Computed values

| Crystal | Symmetry | Case | Functional | Remark | Result | lab value |
|---|---|---|---|---|---|---|
| Pt2CoFe3 | P2/m, #10 | (010) in-plane biaxial strain of -3.6% | LDA | - | net magnetic moment 1.8 μB per atom | - |
| Cd5OS4 | I-4m2, #119 | - | r2SCANh | - | calculated smallest direct gap 1.724 eV | - |
| Sc3LaS6 | Imm2, #44 | - | SCAN | doubtful: it includes the strain energy of another functional's geometry | formation energy -2.2 eV per atom | - |
| Ni7PdPtFe3 | Fmmm, #69 | - | GGA-PBEsol | - | lattice constant a 7.157 Å; lattice constant b 7.191 Å; lattice constant c 21.40 Å; density 10.61 g/cm³; mean distance to the nearest neighbour 2.497 Å | - |
| Mg3Zn2CdSe3Te3 | Cm | - | r²SCAN | - | calculated smallest direct gap 1.944 eV | - |
| ZrHgAg2S2Te2 | C2, #5 | - | evGW0@r2SCAN | - | calculated band gap 1.3 eV | - |
| CO2 phase III | - | - | MACE-MPA-0+D3(BJ) (machine-learned potential) | - | volume 17 Å³ per atom | CO2 (Pa-3): volume 14.82 Å³/atom (150 K, diffraction) |
| Mn2Li14O9 | P-3, #147 | (0001) in-plane biaxial strain of +2% | GGA-PBEsol | - | largest spin moment on one atom 3.802 μB; energy relative to the unstrained cell 3.155 meV/atom; mean in-plane stress, positive in tension 2.682 GPa | - |
| NaCaLaBr6 | P3 | - | MACE-MPA-0 (machine-learned potential) | - | bulk modulus 31 GPa | - |
| HgMo3 | Pm-3n, #223 | - | GGA-PBEsol | - | lowest optical phonon at the zone centre (negative if imaginary) 78.96 cm⁻¹ | - |
| Ag2Co4MoTi | P-4m2, #115 | - | EAM (force field) | - | volume 14 Å³ per atom | - |
| HgPbS2 | P2_1/m, #11 | - | LDA | - | hole mass (harmonic mean over directions) 0.846 m_e | - |
| SnSrCs2GeTe4 | Cm, #8 | at the lattice parameters of Cs2SrSnGeSe4 | GGA-PBEsol | - | mean electron effective mass 0.28 electron masses | - |
| Ga2SbAs | P1, #1 | ordered Cm structure with 58% unlike-atom pairs | GGA-PBEsol | - | volume 26 Å³ per atom | - |
| α-Cu2BaSe2 | - | (001) in-plane biaxial strain of +3% | GGA-PBEsol | - | volume 22 Å³ per atom | unstrained Cu2BaSe2 (Pnma): volume 21.75 Å³/atom (diffraction) |
| Ta3V2TiGe3 | Amm2, #38 | +6.75% shear deformation between [001] and [100] | r²SCAN | - | net magnetic moment 0.3 μB per atom | - |
| Al7PSb6 | I-4m2 | +1% uniaxial strain along [100] | WC | - | calculated band gap 0.8 eV | - |
| IrCr2SbO8 | Cmmm | +1.5% uniaxial strain along [001] | GGA-PBEsol | - | net magnetic moment 0.3 μB per atom | - |
| La2PdNiBi2 | P-6m2 | - | TM | - | volume 25 Å³ per atom | - |
| NiAu5Ir4 | P4/mmm, #123 | - | r²SCAN | doubtful | lattice constant c 19.73 Å | - |
| NaAlSe2 | I4/mcm | - | r²SCAN | - | bulk modulus 32 GPa | - |
| C3IN | P2_1/m, #11 | - | r2SCAN+D3(BJ) | - | volume 21 Å³ per atom | - |
| NiCo4Ru3 | Pm, #6 | - | MACE-MPA-0 (machine-learned potential) | - | formation energy 0.2 eV per atom | - |
| Zr3NiGe2Si2 | Pmm2 | - | r²SCAN | - | density of states within about 0.2 eV of the Fermi level 0.351 states/eV per atom | - |